Simulation summary

compound  space group  functional  result  experiment
Cs2O12TiW3  R-3m  HSE06  calculated E_gap 3.85 eV  CsTi0.5W1.5O6 (alloy, Fd-3m): band gap 3.5 eV (diffuse reflectance)
Hf2Pd2AlBi  I-42d  r²SCAN  valence-band hole effective mass within the ab plane 0.82 m_e; hole effective mass along the c axis 0.85 m_e  -
Co2O7PV  Cm  r²SCAN+U  saturation magnetization 0.56 T  -
Y2AlSe  Cmcm  r²SCAN  modulus of elasticity in shear 45.7 GPa; Young's modulus 114 GPa; Poisson ratio 0.24; calculated density 4.78 g/cm^3; hydrostatic bulk modulus 73.2 GPa; universal anisotropy 0.96  -
EuGe3Pd  I4mm  r²SCAN  density of electronic states at εF 0.41 per eV per atom  -
Br2Pt  P2_1/c  r²SCAN+rVV10  first-neighbor distance r(Pt–Br) 2.44 Å  -
GaLiPdTi  F-43m  r²SCAN shifted to the HSE06 gap  n(0) 4.50; high-frequency dielectric constant 20.2; RI at 589 nm 5.00; optical absorption edge at 1 μm⁻¹ (direct transitions only) 1.67 eV; calculated onset–gap separation (E_onset − E_gap) 0.54 eV; optical absorption edge at 10 μm⁻¹ (direct transitions only) 1.69 eV  -
AlPtRuSc  Pmmm  r²SCAN  Sc 3d partial density of states at the Fermi level per eV per Sc atom 0.23; Ru 4d partial density of states at the Fermi level per eV per Ru atom 0.15; Pt 5d partial density of states at the Fermi level per eV per Pt atom 0.068; Al 3p partial density of states at the Fermi level per eV per Al atom 0.12  -
Ca5O15Ta4  P-3c1  r²SCAN  atomization energy per atom with SOC 6.73 eV atom⁻¹  -
CoF6Hf  C2/m  r²SCAN+U+rVV10  EFG tensor eigenvalue Vzz for Co -9.16 ×10²¹ V/m²; cobalt electric field gradient (EFG) asymmetry parameter 0.08; absolute value of the nuclear quadrupole coupling constant of cobalt 93.1 MHz; highest nuclear quadrupole resonance frequency of cobalt 19.9 MHz; EFG tensor eigenvalue Vzz for Hf 21.6 ×10²¹ V/m²; hafnium electric field gradient (EFG) asymmetry parameter 0.93  -
CoNiSi2Sr  I-4m2  r²SCAN  electron occupation of the 3d subshell per cobalt atom 8.0; centre of gravity of the occupied Co 3d states with respect to the Fermi energy -2.16 eV; electron occupation of the 3d subshell per nickel atom 8.9; centre of gravity of the occupied Ni 3d states with respect to the Fermi energy -2.55 eV; electron occupation of the 3p subshell per silicon atom 3.2; centre of gravity of the occupied Si 3p states with respect to the Fermi energy -3.16 eV  -
Cl3F3Mn2Na2  R32  HSE06  calculated E_gap 5.20 eV  -
FeKS2  C2/c  r²SCAN  bulk/shear modulus ratio 1.87; longitudinal elastic wave velocity (vl) 3.69 km s⁻¹; shear wave velocity 2.06 km s⁻¹; mean sound velocity vm 2.29 km s⁻¹; θ_Debye 234 K; minimum lattice thermal conductivity 0.51 W/(m·K)  -
BaNaO4P  P3m1  r²SCAN  calculated direct gap Eg^dir 5.50 eV  -
RbTaN2  I-42d  r²SCAN  me* 0.69 m_e  -
NbV4In  F-43m  r²SCAN  Nb 4d partial density of states at the Fermi level per eV per Nb atom 1.33; V 3d partial density of states at the Fermi level per eV per V atom 1.20; In 5s partial density of states at the Fermi level per eV per In atom 0.011; In 5p partial density of states at the Fermi level per eV per In atom 0.21  -